DFT results

PBEsol predicts that LaYTaNbO8 [P2] (+0.75% biaxial strain in the (001) plane) has a theoretical band gap of 3.50 eV.
r2SCAN predicts that tin triphosphide [R-3m, No. 166] (8 GPa) has a theoretical band gap of 0.00 eV.
Experiment gives Mg1 O3 Zn2 (alloy, P63mc) a band gap of 3.99 eV (film, optical transmission). HSE06@PBE gives Mg1 O3 Zn2 [P3m1, No. 156] (12 GPa) a theoretical band gap of 3.28 eV.
PBE predicts that Li2TaTe2 [P-4m2] (on the lattice of Li2VTe2) has a theoretical band gap of 0.00 eV.
RPBE gives Al2 B1 In1 N4 [Cm, No. 8] a theoretical band gap of 1.96 eV.
HSE06 gives BiCl3 [P63/m] a theoretical band gap of 3.80 eV.
Experiment gives Si0.5Ge0.5 (alloy, amorphous) an optical gap of 1.43 eV (film, hydrogenated a-Si,Ge:H, about 50 at.% Ge, magnetron sputtered, Tauc plot). HSE06 predicts that Ge1 Si1 [P-6m2, No. 187] (uniaxial strain ε = +2% along [11-20]) (remark: doubtful: the step to a band edge, which was taken from another method's bands, may not hold here) has a theoretical band gap of 0.75 eV.
HSE06@PBE gives zinc metasilicate [R32, No. 155] (uniaxial strain ε = -3% along [0001]) a theoretical band gap of 5.36 eV.